Simulation summary

monoclinic Cu<sub>2</sub>CdGeTe<sub>2</sub>S<sub>2</sub> [C2] / HSE06 hybrid DFT / theoretical band gap: 1.08 eV
tetragonal barium tin oxide (Ba<sub>2</sub>SnO<sub>4</sub>) [P4/mmm] / HSE06 hybrid DFT / theoretical band gap: 3.16 eV
double perovskite Sr<sub>2</sub>CaWO<sub>6</sub> [P2<sub>1</sub>/c] / HSE06 hybrid DFT / theoretical band gap: 4.70 eV; vs expt.: band gap = 3.6 eV (powder, diffuse reflectance)
rhombohedral magnesium nickel titanium oxide (Mg<sub>3</sub>NiTi<sub>4</sub>O<sub>12</sub>) [R-3] / HSE06 hybrid DFT / theoretical band gap: 4.62 eV
orthorhombic ordered Mg<sub>0.5</sub>Zn<sub>0.5</sub>O [Cmmm] / SCAN / theoretical band gap: 2.52 eV; vs expt.: Mg0.5Zn0.5O (alloy): band gap = 4.5 eV (film)
triclinic potassium lead oxide (K<sub>2</sub>PbO<sub>2</sub>) [P-1] / HSE06 hybrid DFT / theoretical band gap: 2.73 eV
orthorhombic KSiTe<sub>2</sub> [Fmm2] / r2SCAN meta-GGA / theoretical band gap: 1.62 eV
tetragonal nickel thorium oxide (Ni<sub>2</sub>Th<sub>7</sub>O<sub>12</sub>) [I4/mmm] / r2SCAN meta-GGA / theoretical band gap: 0.45 eV
monoclinic barium zirconium titanium sulfide (Ba<sub>2</sub>ZrTiS<sub>6</sub>) [Cm] / r²SCAN+rVV10 / theoretical band gap: 0.42 eV
monoclinic Cu<sub>2</sub>CdGeTe<sub>2</sub>Se<sub>2</sub> [C2] / HSE06 hybrid DFT / theoretical band gap: 0.79 eV
Li2ScInO4 [I-4m2] / HSE06 hybrid DFT / theoretical band gap: 4.51 eV
rhombohedral rubidium gadolinium oxide (RbGdO<sub>2</sub>) [R-3m] / HSE06 hybrid DFT / theoretical band gap: 4.95 eV
triclinic GdCu<sub>16</sub>Cd<sub>8</sub>Sn<sub>7</sub>Te<sub>23</sub>S<sub>8</sub>I [P1] / HSE06 hybrid DFT / theoretical band gap: 0.65 eV
AlAsO4 [P2/c] / HSE06 hybrid DFT / theoretical band gap: 4.68 eV
baddeleyite-type TiO2 [P21/c] / DD-r²SCANH / theoretical band gap: 3.94 eV; vs expt.: TiO2 (anatase, I41/amd): band gap = 3.18 eV
orthorhombic nickel chromium thorium nitride (Ni<sub>2</sub>CrTh<sub>4</sub>N<sub>7</sub>) [Immm] / HSE06 hybrid DFT / theoretical band gap: 0.00 eV